Computed values

formula	symmetry	system	theory	remark	result	observed
(110) SrTl surface	Pm-3m	14.2 Å slab	r2SCAN+D3(BJ)	-	E_surf 0.69 J/m²	-
Ba6Ag5Ga	C2/m	-	HSE06	-	density of states N(E) averaged over approximately E_F ± 0.4 eV 0.695 states/eV per atom	-
Sc3Pt7Si4	P-1	neutral Si on the Pt site (SiPt) (next to 4 Si), 28-atom supercell, referenced to the pure elements	r2SCAN+D3(BJ)-ATM	doubtful: it includes the strain energy of another functional's geometry	defect formation enthalpy ΔH_f 2.34 eV	-
scheelite scandium vanadate	-	-	HSE06	-	computed widest band gap in the vicinity of the Fermi level 3.980 eV; computed energy separation between the highest filled and lowest empty states 3.980 eV	ScVO4 (I41/amd): optical gap 3.49 eV (77 K, lowest band of the luminescence excitation spectrum)
Hf2Mo3Si	P6_3/mmc	Zr-for-Hf substitution (ZrHf), 25% Zr substitution	r2SCAN	-	lattice parameter along the a axis 5.260 Å; c 8.627 Å; mean distance between the dopant and its 16 nearest neighbours 3.123 Å; relative change in volume per atom 0.363 %	-
Ir7Ni	Fm-3m	Zn substituting for Ni, 1 in 4	PBEsol+DMFT	-	largest persistent d-electron local moment in the paramagnet 0.378 μB; instantaneous d-shell moment (maximum over sites) 1.085 μB	-
delafossite PdCoO2	R-3m	Re substituting for Co, 1 in 7	HSE06	doubtful	substitution energy 1.68 eV	-
(100) LuCu2Si2 surface	I4/mmm	7.7 Å slab	rev-vdW-DF2	-	work function Φ 4.44 eV	-
(100) RhPt3 surface	I4/mmm	9.7 Å slab	HSE06	-	density of states N(E) averaged over approximately E_F ± 0.2 eV 1.127 states/eV per atom	-
(11-20) La2NiCuO6 surface	R-3	10.9 Å slab	r2SCAN	-	density of states N(E) averaged over approximately E_F ± 0.2 eV 0.242 states/eV per atom	-
ScRhNi4	F-43m	neutral Sc on the Rh site (ScRh), 24-atom simulation cell	SCAN+rVV10	-	density of states N(E) averaged over approximately E_F ± 0.4 eV 1.034 states/eV per atom; degree of spin polarisation around E_F -34.74 %; total spin moment per cell 6.867 μB; maximum local spin moment 0.475 μB	-
ordered GeHf0.5Ti0.5O3	R3m	-	HSE06	-	lattice parameter along the a axis 5.618 Å; c 14.36 Å; calculated density 5.936 g/cc; average nearest-neighbor distance 1.929 Å; minimum distance between any two atoms 1.874 Å	-
Cs2AuMnBr6	I4/mmm	-	r2SCAN+rVV10	doubtful: the result may owe much to the strain of another method's geometry	computed band-gap energy 0.72 eV	-
YMn4Si2	Cmmm	-	r2SCAN	-	E_f -0.27 eV/atom	-
(001) Mg2PdAu8 surface	C2/m	18.6 Å slab	r2SCAN+rVV10	doubtful: it includes the strain energy of another functional's geometry	E_surf 1.46 J/m²	-
Nb3In	P4/mmm	-	PBEsol	-	average volume per atom 18.3 A^3/atom	Nb3In (Pm-3n): volume 18.64 Å³/atom (diffraction)
Ir3S8	R-3	O-for-S substitution (OS) (3-fold site), 1 of 24 replaced	r2SCAN	-	density of states N(E) averaged over approximately E_F ± 0.4 eV 0.216 states/eV per atom	-
Cd8GaP15	P1	-	HSE06	-	lattice parameter along the a axis 7.474 Å; b-axis length 7.614 Å; c 10.03 Å	-
HfNi5	F-43m	-	r2SCAN	-	B_0 205 GPa	-
CsMg2Zn2As3	P-4m2	neutral As monovacancy (VAs) (4-fold site), 32-atom supercell, referenced to the pure elements	PBEsol	-	defect formation enthalpy ΔH_f 2.15 eV	-
SrCa2Al	P4mm	-	r2SCAN	-	E_f -0.09 eV/atom	-
CV2	Pbcn	(001) surface, 5.0 Å film	r2SCAN	-	average nearest-neighbor distance 1.950 Å; film thickness measured between the outermost atomic centers 3.490 Å; minimum distance between any two atoms 1.916 Å	-
VMoPt12Pd2	I4/mmm	-	MACE-MPA-0 (machine-learned potential)	-	E_f -0.24 eV/atom	-
Li2H6PtO6	P-3	two-dimensional structure, 1 ML	LDA	-	IP 4.84 eV	-